Simulation summary

Formula & Space group & Case & experimental value & Functional & Remark & Result \\
\hline
Y2Ga3Al3(BO3)8 & P1 & - & - & HSE06 & - & atomic volume 9 A^3/atom \\
Ni₃Ge₄ & C2/m & (0 0 1)-oriented surface, sites: 1 & - & RPA, on RPBE's structures & - & adsorption energy ΔE_ads of H at the random-phase approximation (RPA) level -0.10 eV; adsorption energy ΔE_ads of O at the random-phase approximation (RPA) level 0.18 eV; RPA adsorption energy difference ΔE_H* − ΔE_O* -0.29 eV \\
Mo₈Sc₁₅YO₄₈ & Fmm2 & - & - & r2SCANh & - & calculated band-gap energy 2.9 eV \\
ZnLuGe₂ & P4/mmm & - & - & r2SCAN & - & heat of formation -0.4 eV per atom \\
ordered Zr₀.₅Ti₀.₅Se₂ & P2/m & - & volume 23.13 Å³/atom (diffraction) & r2SCAN+rVV10 & - & atomic volume 24 A^3/atom \\
AuZr₂ & I4/mmm & (0 0 1)-oriented surface & - & r2SCAN & - & vacuum work function 4.5 eV \\
MnFe2Ga3 & P4/mmm & elements: metals & - & r2SCAN & - & energy cost of the most favourable interchange of two atoms of different species 0.50 eV \\
Sn₂TiO₆ & P4₂/mnm & ion: Cu, by: interstitial, directions: 1 & - & a search for hops corrected in HSE06 (with a learned potential, which alone relaxed some or all structures) & here with no correction for the supercell's size & Em (Cu_i, lowest-barrier path, HSE06) 0.536 eV \\
nickel rhodite (NiRh₂O₄) & I4₁md & - & - & r2SCAN+U & - & G 51 GPa; Young's modulus E 140 GPa \\
Ba4Pt & P2/m & (100) surface & - & RPBE & - & DFT (RPBE) adsorption energy for H* -0.467 eV; ΔE_CO* (RPBE) -0.61 eV; RPBE adsorption energy of H relative to that of CO 0.15 eV \\
DyAl3C3 & P63/mmc & (0001) surface & - & r2SCAN & may be polar & surface energy γ 1.9 J m-2 \\
BiCaO₂Cl & P2₁/m & - & - & r2SCAN+rVV10 & - & heat of formation -2.3 eV per atom \\
Al₁₅Mg₂₄AsN₃₂ & P1 & spin-unpolarized & - & r2SCANh & - & calculated band-gap energy 2.7 eV \\
Mn5Ge3 & P63/mcm & - & - & r2SCAN & - & heat of formation -0.2 eV per atom \\
InRb₂Ge₄As₇ & Pmn2₁ & (0 1 0)-oriented surface & - & r2SCAN+rVV10 & perhaps lowered by a distortion & surface energy γ 0.3 J m-2 \\
Zn₇Mo & Fm-3m & point defect Oᵢ & - & revTPSS & - & binding energy (BE) of one additional O atom 0.89 eV; lattice volume expansion due to a single oxygen interstitial 8.5 Å^3; change in total magnetization of the cell upon insertion of one O atom 0.00 Bohr magnetons \\
Bi₃SbTe₂ & P3m1 & - & - & r2SCAN+rVV10 & - & mass per unit volume 8.12 g/cc; ΔE vs. competing phases 7 meV atom⁻¹; cohesion energy 2.73 eV per atom; electronic DOS g(EF) 0.05 per eV per atom \\
Sr3Hf2O7 & Ccce & - & - & DD-RSH-CAM with spin-orbit coupling & - & calculated band-gap energy 7.0 eV \\
In₃Ag₄Li₂ & C2/m & - & - & r2SCAN & - & G 14 GPa; Young's modulus E 40 GPa \\
marokite (Mn₂CaO₄) & - & - & - & r2SCAN+U & - & energy to create one oxygen vacancy on a crystal facet 3.93 eV \\
InMg₂CuTe₄ & I-42m & - & - & GLLB-SC & - & calculated minimum direct gap minus fundamental gap from GLLB-SC 0.00 eV \\
Sn2O(CN2) & Pccn & (111) surface & - & r2SCAN+rVV10 & about 0.3 eV more on a face of like energy & electron affinity χ from a semilocal functional 3.48 eV; E_vac − E_VBM (semilocal DFT) 4.78 eV \\
CuSr₂GeSi₂ & Fmmm & - & - & PBEsol & - & mass per unit volume 4.55 g/cc; ΔE vs. competing phases 1 meV atom⁻¹; electronic DOS g(EF) 0.18 per eV per atom \\
PdHgCs₂Br₆ & I4/mmm & - & - & r2SCAN+rVV10 & - & G 10 GPa; Young's modulus E 26 GPa \\
Pb₂K₂Te₃ & Pnma & (1 1 0)-oriented surface & - & r2SCAN+rVV10 & - & surface energy γ 0.3 J m-2 \\
Al₄CdAs₄S & R3m & - & - & HSE06 & - & calculated minimum direct band gap 2.35 eV; mass per unit volume 3.92 g/cc; ΔE vs. competing phases -10 meV atom⁻¹ \\
RaMn23F48 & P1 & - & - & r2SCAN+U & - & site magnetic moment (max.) 4.30 Bohr magnetons; saturation magnetic polarisation Js 0.06 T; energy gain of the FM state over the most stable alternative spin configuration -16.8 meV per magnetic atom \\
Cu₂PS₄ & I-42m & - & - & r2SCAN & - & atomic volume 19 A^3/atom \\
tetragonal barium tetrafluorostannate & - & - & - & r2SCAN+rVV10 & - & atomic volume 17 A^3/atom \\
LuNiRu & Imma & (001) surface, no spin & - & r2SCAN & - & vacuum work function 3.6 eV \\
PbSb2O6-type SrSb2O6 & P-31m & - & - & HSE06 & or more & minimum vertical separation between the two lowest conduction bands near the CBM (HSE06) 3 eV \\
La₁₅Ba₈SbO₃₂ & R-3m & - & - & HSE06 & - & calculated band-gap energy 3.4 eV \\